| formula | space group | system | experimental value | functional | remark | result |
|---|---|---|---|---|---|---|
| ordered Hf0.6Ti0.4S2 | - | substitutional chlorine impurity at the sulfur site (site 3 of 5) in a sheet, 1 in every 20 substituted | - | PBEsol | - | work function 5.45 eV |
| Mg2C3 (magnesium sesquicarbide) | C2/m, No. 12 | (010) face, film 9.3 angstroms in thickness | - | HSE03 | doubtful: it includes the strain energy of another functional's geometry | surface energy 0.72 J/m2 |
| CaCu3SiGe3O12 | R-3, No. 148 | - | - | PBEsol | - | volume 9.2 Å³/atom |
| Ti2VO5 | C2/c, No. 15 | substitutional lead impurity at the titanium site, 1 in every 8 substituted | - | r2SCAN | - | substitution energy 6.02 eV |
| NaAgZnCdIn2S6 | Pm, No. 6 | - | - | r2SCAN | - | computed band gap 0.93 eV |
| Mn2AuN | R-3m | - | - | PET-OMat-S (machine-learned potential) | - | volume 11.9 Å³/atom |
| Mn2PtNi5 | Pbam, No. 55 | neutral platinum on the manganese site, 32-atom supercell, referenced to the pure elements | - | PBEsol | - | defect formation energy 0.67 eV |
| Au6Ag5Cu | Immm, No. 71 | - | - | SG4 | doubtful: it includes the strain energy of another functional's geometry | energy of formation -0.04 eV/atom |
| β-ZnP2 | P21/c | Pd substituting for P (site 4 of 4), 6.25% Pd | - | r²SCAN+D3(BJ)-ATM | - | computed gap between filled and empty levels 0.000 eV |
| Mg2Au3Ag4 (100) | C2/m, No. 12 | film 8.7 angstroms in thickness | - | HSE12s+SOC | - | work function 3.95 eV |
| NbNi8 (100) | I4/mmm, No. 139 | film 7.5 angstroms in thickness | - | HSE06 | - | density of states within about 0.2 eV of the Fermi level 0.263 states/eV per atom; spin polarisation near the Fermi level 13.67 %; largest spin moment on one atom 0.923 μB |
| AgInTe2 | I-42d | Pb substituting for In, 1 in 8 | - | HSE06 | doubtful: it includes the strain energy of another functional's geometry | substitution energy 1.19 eV |
| CsCl-type RuSi | Pm-3m | Rh substituting for Si, 1 in 16 | - | r2SCAN | - | density of states within about 0.4 eV of the Fermi level 0.226 states/eV per atom |
| Mg3Sc4Al | P4/mmm, No. 123 | - | - | r2SCAN | - | lattice constant a 3.525 Å; lattice constant c 14.27 Å |
| ordered ZnSi0.75Ge0.25O3 | P-1, No. 2 | - | - | PBEsol | - | longitudinal speed of sound in a polycrystal 8.532 km/s; transverse speed of sound in a polycrystal 4.772 km/s; elastic Debye temperature 772.7 K |
| MgPt2Ga | P63/mmc | neutral Mg-on-Ga antisite, 32-atom cell | - | HSE06 | - | density of states within about 0.4 eV of the Fermi level 0.316 states/eV per atom |
| KI2 | C2/m, No. 12 | - | - | HSE06 | doubtful: it includes the strain energy of another functional's geometry | energy of formation -1.15 eV/atom |
| MnPd5Si | P4/mmm | neutral Pd vacancy (11-fold site), 28-atom cell | - | r2SCAN | - | largest shift of a host atom 0.084 Å |
| bowieite (rhodium sesquisulfide) | - | (010) face, film 8.9 angstroms in thickness | bulk Rh2S3 (orthorhombic, Pbcn): band gap 0.8 eV (thermal gap) | HSE06 | - | computed band gap 0.60 eV |
| CsKSeF6 | P312 | neutral Li interstitial, 27-atom cell | - | PBEsol | - | computed widest gap near the Fermi level 2.950 eV; computed gap between filled and empty levels 0.000 eV |
| IrPtTe6 | R-3, No. 148 | - | - | PET-OMat-S (machine-learned potential) | - | elastic constant C44 30.17 GPa; Poisson's ratio (Hill average) 0.290; longitudinal speed of sound in a polycrystal 3.492 km/s; transverse speed of sound in a polycrystal 1.897 km/s; elastic Debye temperature 212.7 K |
| RuRh3 (110) | P4/mmm, No. 123 | film 7.5 angstroms in thickness | - | PBEsol | - | surface energy 3.04 J/m2 |
| CdTe | P42/mnm | (101) surface, 11.9 Å film | CdTe (F-43m): ionisation energy 5.9 eV (photoemission threshold) | BLYP | - | ionization energy 5.14 eV |
| B2PSb (11-20) | R3m, No. 160 | film 8.6 angstroms in thickness | - | r2SCAN | - | ionization energy 5.14 eV |
| ordered In0.5Al0.5As0.25Sb0.75 (11-20) | P3m1, No. 156 | film 8.8 angstroms in thickness | - | LDA | doubtful: it includes the strain energy of another functional's geometry | surface energy 0.57 J/m2 |
| Zr5C3N2 | R-3m, No. 166 | neutral nitrogen monovacancy, 40 atoms per supercell | - | r²SCAN+SOC | - | density of states within about 0.4 eV of the Fermi level 0.212 states/eV per atom |
| TaMo2S6 | Cm, No. 8 | two-dimensional crystal, thickness 1 layer | - | PBEsol | doubtful: it includes the strain energy of another functional's geometry | energy of formation -1.01 eV/atom |
| MgS (magnesium sulphide) | Cmc21, No. 36 | - | MgS (Fm-3m): bulk modulus 78.9 GPa (powder, high-pressure equation of state) | PBEsol | - | bulk modulus 58 GPa |
| SrAu2AgZn2 (11-20) | P-3m1, No. 164 | film 6.7 angstroms in thickness | - | r²SCAN+D4 | - | work function 3.67 eV |
| La2Au2Al | P4/mbm, No. 127 | - | - | PBEsol | - | volume 24.8 Å³/atom |
| Ru3Pd3Al2Ga4 | C2/m, No. 12 | - | - | PBEsol | - | energy of formation -0.64 eV/atom |
| CrZn6 | I4/mmm, No. 139 | substitutional indium impurity at the zinc site (site 1 of 2), 1 in every 24 substituted | - | vdW-DF-cx | - | density of states within about 0.4 eV of the Fermi level 0.412 states/eV per atom; spin polarisation near the Fermi level -6.72 %; net spin moment of the cell 0.398 μB; largest spin moment on one atom 1.331 μB |